{"formula": "CoSn(BO3)2", "sg": "R-3", "xc": "r2SCAN+U", "magnetisation [T]": 0.36, "expt.": "saturation moment per atom 0.213 μB (powder, in a saturating field, 1.8 K, saturation magnetization in fields up to 14 T)"}
{"formula": "FePt6Ag", "sg": "P4/mmm", "xc": "r²SCAN", "magnetisation [T]": 0.47, "spin polarisation at Fermi level [%]": 3}
{"formula": "PuSc6O12", "sg": "R-3", "xc": "r²SCAN", "magnetisation [T]": 0.10}
{"formula": "TiMo3N4", "sg": "Pm-3m", "xc": "r²SCAN", "magnetisation [T]": 0.074, "spin polarisation at Fermi level [%]": 3}
{"formula": "InNiTi", "sg": "P-62m", "xc": "r²SCAN", "magnetisation [T]": 0.16, "spin polarisation at Fermi level [%]": 39}
{"formula": "CoLa2F8", "sg": "C2/m", "xc": "r2SCAN+U", "magnetisation [T]": 0.21}
{"formula": "LaCoHf2N4", "sg": "Cmcm", "xc": "r²SCAN", "magnetisation [T]": 0.23, "spin polarisation at Fermi level [%]": -80}
{"formula": "AuCeSi", "sg": "P-6m2", "xc": "r²SCAN", "magnetisation [T]": 0.20, "spin polarisation at Fermi level [%]": 53}
{"formula": "InFeHf2", "sg": "P4/mmm", "xc": "r²SCAN", "magnetisation [T]": 0.15, "spin polarisation at Fermi level [%]": 36}
{"formula": "PaCe2O6", "sg": "Immm", "xc": "r²SCAN", "magnetisation [T]": 0.095, "spin polarisation at Fermi level [%]": 100}
{"formula": "Ac5Pd2O12", "sg": "C2/m", "xc": "r²SCAN", "magnetisation [T]": 0.037, "spin polarisation at Fermi level [%]": -81}
{"formula": "Pt3Co3Ti2", "sg": "Pmmm", "xc": "r²SCAN", "magnetisation [T]": 0.29, "spin polarisation at Fermi level [%]": -81}
{"formula": "Ru2CoMn3As3", "sg": "Amm2", "xc": "r²SCAN", "magnetisation [T]": 1.05, "spin polarisation at Fermi level [%]": -41}
{"formula": "Fe7B3", "sg": "P63mc", "xc": "r²SCAN", "magnetisation [T]": 1.97, "spin polarisation at Fermi level [%]": -13}
{"formula": "CsRb2Pa3S8", "sg": "Cm", "xc": "r2SCAN+rVV10", "magnetisation [T]": 0.006, "spin polarisation at Fermi level [%]": -28}
{"formula": "Pt6Ni3La2Ca", "sg": "R-3m", "xc": "r²SCAN", "magnetisation [T]": 0.087, "spin polarisation at Fermi level [%]": -27}